Task: estimate the r²SCAN result for a neutral Sn-on-Pd antisite in PdNi2Sn4 [R-3m] (28-atom cell).
Answer: average outward relaxation of the first-neighbor shell around the defect 0.121 Å and largest displacement magnitude among host-lattice atoms 0.199 Å

Q: What does r2SCAN+rVV10 give for a neutral Li interstitial in NbWV2S8 [P3m1] (36-atom cell, from the pure elements) (remark: doubtful: it includes the strain energy of another functional's geometry)?
A: The defect formation energy is -2.27 eV.

As measured, undoped MgTe (phase not stated) has a band gap of 3.49 eV.
Q: What does SCAN+rVV10 give for Ca substituting for Mg in NiAs-type MgTe [P63/mmc] (1 in 24)?
A: The theoretical largest energy gap near the Fermi level is 1.373 eV and the theoretical E_LUMO − E_HOMO is 1.373 eV.

Q: What does PBEsol give for an iridium-on-rhodium substitution (site 1 of 5) in Rh12CoNi3 [P4/mmm, tetragonal] (dopant: Ir, 4.17%) (remark: doubtful)?
A: The DOS within ~0.4 eV of EF is 1.478 states/eV per atom.

Experiment gives WV2O6 (P42/mnm) a volume of 10.54 Å³/atom (diffraction).
Q: What does r²SCAN give for trirutile WV2O6?
A: The average volume per atom is 10.5 Å³ per atom.

Task: estimate the r²SCAN result for a neutral Si vacancy in Nb4InSiC2 [P-6m2] (32-atom cell).
Answer: DOS within ~0.4 eV of EF 0.449 states/eV per atom

Q: What does r²SCAN give for an antimony-on-tellurium substitution (site 1 of 3) in MgHg2Te3 [Cc, monoclinic] (1 out of 18)?
A: The a is 8.011 Å, the b lattice parameter is 13.80 Å, the unit cell dimension c is 8.050 Å, the average bond length at the dopant site (4 nearest neighbors) is 2.740 Å and the volumetric strain based on volume per atom is -0.136 %.

Task: estimate the PBEsol+SOC result for the Co2Si3(0001) surface [P-3m1, trigonal] (18.5 Å thick film).
Answer: DOS within ~0.2 eV of EF 0.384 states/eV per atom, largest on-site spin moment 0.369 μB and maximum absolute local orbital moment 0.007 μB